Experimentally, CuCrO2 (R-3m) has an ordered moment of 2.8 μB (single crystal, for Cr, 5 K, neutron diffraction). HSE06+D3 gives mcconnellite (CuCrO₂) a spin moment of Cr of 2.44 μB.

OFR2 predicts that orthorhombic CoP has a bulk modulus of 203 GPa.